Calculated properties

r2SCAN meta-GGA predicts that Ga2ZnPtCa in Imm2, #44 has a mean atomic volume of 19.0 Å³ per atom.
r2SCAN meta-GGA predicts that BeCuF5 in C2/c, #15 has a mean atomic volume of 11.1 Å³ per atom.
r2SCAN meta-GGA gives Zr6CN in P-31c a mean atomic volume of 18.7 Å³ per atom.
r2SCAN meta-GGA gives Zn3Mg2Ca in P63/mmc, #194 a mean atomic volume of 20.0 Å³ per atom.
r2SCAN meta-GGA predicts that InMnNi2 in Fm-3m, #225 has a mean atomic volume of 13.7 Å³ per atom. In the lab, InMnNi2 (Fm-3m) shows a volume of 14.01 Å³/atom (diffraction).
r2SCAN meta-GGA gives Ni2MnGe3 in Cmmm, #65 a mean atomic volume of 14.6 Å³ per atom.
r2SCAN meta-GGA predicts that Rh4ZrCa3 in P4/mmm, #123 has a mean atomic volume of 19.1 Å³ per atom.
r2SCAN+rVV10 gives TaTl3Po4 in I-43m a mean atomic volume of 37.1 Å³ per atom.